Computed values

Ge1 Se6 Sn5 in C2/m; PBEsol; volume per atom: 25.5 Å3/atom
C1 Cr2 La2 Si2 in I4/mmm; r2SCAN; volume per atom: 18.8 Å3/atom
Au2 Cu5 Pd4 in C2/m; PBEsol; volume per atom: 13.6 Å3/atom
Ta4IrRhNi16 in P-1; HSE06; volume per atom: 11.9 Å3/atom
GaAl2P2Sb in I-4m2; PET-OMat-S (machine-learned potential); volume per atom: 23.7 Å3/atom
ZrTaAu8 in Cmmm; HSE06; volume per atom: 17.9 Å3/atom
Fe5Ga in C2/m; MACE-MPA-0 (machine-learned potential); volume per atom: 12.2 Å3/atom
Ca1 Hf1 O3 in R-3; HSE06; volume per atom: 13.5 Å3/atom
MgZr2Ir3 in P4/mmm; r²SCAN+SOC; volume per atom: 17.0 Å3/atom
As3 Ca2 Fe2 P1 Rh2 in C2; PBEsol; volume per atom: 16.4 Å3/atom
Ni1 Pt1 Ru2 Si4 in Amm2; N12; volume per atom: 12.9 Å3/atom
Gd2 Te3 in Pnma; PET-OMat-S (machine-learned potential); volume per atom: 31.6 Å3/atom
Au8 Cu1 in I4/mmm; MACE-MPA-0 (machine-learned potential); volume per atom: 17.5 Å3/atom
Al1 O4 W1 in C2/m; r2SCAN; volume per atom: 9.9 Å3/atom [expt.: volume = 9.78 Å³/atom (diffraction)]
Cl1 Mo1 O5 P1 Rb1 in P4/nmm; r2SCAN; volume per atom: 17.5 Å3/atom
B1 Fe1 in P-6m2; SCAN+rVV10; volume per atom: 7.9 Å3/atom [expt.: B1 Fe1 (Pnma): volume = 8.23 Å³/atom (300 K, diffraction)]